Calculated properties

formula; symmetry; system; functional; remark; result; observed
rhombohedral Sc₄AgNi₂Zn; R-3m; -; DFT (LDA); -; density of states within about 0.2 eV of the Fermi level 0.766 states/eV per atom; -
hexagonal Ba₃SrNb₂O₉; P6₃/mmc; (0001) plane strained biaxially by +2%; DFT-PBEsol; -; volume 17 Å³/atom; unstrained Ba3SrNb2O9 (P63/mmc): volume = 16.33 Å³/atom (diffraction)
orthorhombic Mn₂Ru₂PdPt₅Ni₆; Fmm2; -; DFT-PBEsol; -; "density of states within about 0.4 eV of the Fermi level 1.313 states/eV per atom; spin polarisation near the Fermi level -2.86 %; largest spin moment on one atom 3.590 μB"; -
tetragonal yttrium platinum borocarbide (YPt₂B₂C); I4/mmm; +2% strain applied along the [001] axis; r2SCAN+SOC; -; volume 13 Å³/atom; -
tetragonal HfPdAg; I4mm; -0.5% strain applied along the [110] axis; DFT-r2SCAN; -; mean transverse strain 0.128 %; -
Hf4Mo; R-3m; -; DFT-PBEsol; without LO-TO splitting; top optical phonon 192 cm-1; -
Ag2CdSiS3Te; Cm; -; DFT-PBEsol; -; calculated band gap 0.5 eV; -
tetragonal Cd₂ScPd₃; P4/mmm; -; BEEF-vdW; -; bulk modulus 100 GPa; -
tetragonal calcium indium sulfide (CaIn₂S₄); I422; -; DFT-r2SCAN; -; volume 25 Å³/atom; CaIn2S4 (Fd-3m): volume = 22.33 Å³/atom (diffraction)
Co2NiCu; P21/m; -; SOGGA; doubtful: it includes the strain energy of another functional's geometry; energy of formation 0.1 eV/atom; -
cubic Rb₂LiCdF₆; Fm-3m; (001) plane strained biaxially by -0.5%; DFT-r2SCAN; -; "density 4.561 g/cm³; mean distance to the nearest neighbour 2.233 Å; shortest distance from Rb to its first shell of neighbours 2.954 Å; longest distance from Rb to its first shell of neighbours 2.969 Å; strain normal to the (001) plane 0.503 %"; -
hexagonal Pd₃Al; P6₃/mmc; -; DFT-PBEsol; -; lowest optical phonon at the zone centre (negative if imaginary) -81.39 cm⁻¹; -